{"formula": "MgSc2Al", "sg": "Fm-3m, cubic", "xc": "AM05", "density of states within about 0.2 eV of the Fermi level [states/eV per atom]": 0.645, "mean Fermi velocity [10⁵ m/s]": 3.284}
{"formula": "TiSSe", "sg": "P63mc, hexagonal", "case": "at the lattice parameters of SnSSe", "xc": "HSE06+D3(BJ)", "lowest optical phonon at the zone centre (negative if imaginary) [cm⁻¹]": 21.28}
{"formula": "CaSnN2", "sg": "I-42d", "xc": "PBEsol", "mean electron mass [m_e]": 0.24}
{"formula": "Cs2PoI6", "sg": "I4/m, tetragonal", "case": "+4.5% biaxial (001) strain at constant perpendicular cell length", "xc": "r2SCAN", "computed smallest direct gap [eV]": 2.239}
{"formula": "MnP-type PtGe", "sg": "Pnma", "xc": "HSE06", "density of states within about 0.2 eV of the Fermi level [states/eV per atom]": 0.193}
{"formula": "Ti2S2SeTe", "sg": "P3m1, trigonal", "xc": "HSE06+D3(BJ)", "computed band gap [eV]": 0.00}
{"formula": "MgCaTe2", "sg": "P4/mmm, tetragonal", "xc": "LDA", "energy of formation [eV/atom]": -1.28}
{"formula": "Tl4CuAg3S4", "sg": "I-42m, tetragonal", "xc": "SCAN+rVV10", "mean electron mass [m_e]": 0.18}
{"formula": "Ti2NbRhAl4", "sg": "Pmmm, orthorhombic", "xc": "SevenNet-0 (machine-learned potential)", "volume [Å³/atom]": 15.8}
{"formula": "MgTiRhGa", "sg": "F-43m", "xc": "LDA", "hole mass (harmonic mean over directions) [m_e]": 0.910, "shear modulus (Hill average) [GPa]": 56.38, "Young's modulus (Hill average) [GPa]": 150.9, "elastic constant C11 [GPa]": 182.3, "elastic constant C12 [GPa]": 141.8}
{"formula": "NbRh3", "sg": "Pm-3m", "case": "-1.5% biaxial strain in the (110) plane", "xc": "HSE12", "remark": "without LO-TO splitting", "top optical phonon [cm-1]": 263}
{"formula": "CdAlPSe", "sg": "R3m", "xc": "r2SCAN", "elastic Debye temperature [K]": 309.5}
{"formula": "Mg5VO6", "sg": "C2/m, monoclinic", "xc": "PBEsol", "remark": "without LO-TO splitting", "top optical phonon [cm-1]": 559}
{"formula": "Pd3Ir3GeSi2", "sg": "P-6, hexagonal", "xc": "r2SCAN", "volume [Å³/atom]": 14.4}
{"formula": "Ti3VC2Si2", "sg": "P3m1", "xc": "MS1", "volume [Å³/atom]": 12.5}
{"formula": "Cs2SnCl4Br2", "sg": "I4/mmm", "xc": "MS-PBEl", "volume [Å³/atom]": 38.6}
{"formula": "NbRu3", "sg": "P63/mmc, hexagonal", "case": "at the lattice parameters of VRu3", "xc": "HSEsol+SOC", "computed band gap [eV]": 0.00, "measured": "unstrained NbRu3 (phase not stated): band gap 0 eV (a metal, no gap)"}
{"formula": "La3Y3Zn3AlTl2", "sg": "Imm2, orthorhombic", "xc": "r2SCAN", "remark": "without LO-TO splitting", "top optical phonon [cm-1]": 235}
{"formula": "wurtzite aluminium nitride", "sg": "P63mc, hexagonal", "xc": "r2SCAN", "shear modulus (Hill average) [GPa]": 133.9, "Young's modulus (Hill average) [GPa]": 332.0, "elastic constant C11 [GPa]": 412.1, "elastic constant C12 [GPa]": 139.8, "elastic constant C13 [GPa]": 106.1, "elastic constant C33 [GPa]": 387.1, "measured": "shear modulus 131 GPa (ceramic, average over several tests, plate impact tests), Young's modulus 345 GPa (bulk value), C11 410.5 GPa (single crystal, 300 K), C12 140 GPa, C13 100 GPa (wurtzite, 300 K), C33 395 GPa (wurtzite)"}
{"formula": "GaAlS2Se", "sg": "Cm", "case": "+2.4% uniaxial strain along [010]", "xc": "PBEsol on HSE06 bands with spin–orbit coupling", "electron mobility at 300 K (mean over directions) [cm²/(V s)]": 210.8, "electron mobility at 300 K (along the stress) [cm²/(V s)]": 240.7, "electron mobility at 300 K (across the stress, on average) [cm²/(V s)]": 195.9, "hole mobility at 300 K (mean over directions) [cm²/(V s)]": 14.05, "hole mobility at 300 K (along the stress) [cm²/(V s)]": 26.32, "hole mobility at 300 K (across the stress, on average) [cm²/(V s)]": 7.918}
{"formula": "SrCaAlGa", "sg": "F-43m", "xc": "HSEsol", "lowest optical phonon at the zone centre (negative if imaginary) [cm⁻¹]": 76.22}
{"formula": "NaIn2I3", "sg": "Immm, orthorhombic", "xc": "r2SCAN", "lattice constant a [Å]": 4.722, "lattice constant b [Å]": 6.852, "lattice constant c [Å]": 14.75, "density [g/cm³]": 4.407, "mean distance to the nearest neighbour [Å]": 3.327, "shortest distance from Na to its first shell of neighbours [Å]": 3.232}
{"formula": "Rb2NaRhI6", "sg": "P-3m1, trigonal", "xc": "PBEsol", "elastic constant C33 [GPa]": 12.90, "elastic constant C44 [GPa]": 1.59, "highest zone-centre vibration of the computed cell [cm⁻¹]": 209.4, "Poisson's ratio (Hill average)": 0.295, "longitudinal speed of sound in a polycrystal [km/s]": 1.735, "transverse speed of sound in a polycrystal [km/s]": 0.935}
{"formula": "Zn2SeTe", "sg": "P-4m2", "xc": "HSE06", "remark": "doubtful: it includes the strain energy of another functional's geometry", "energy of formation [eV/atom]": -0.72}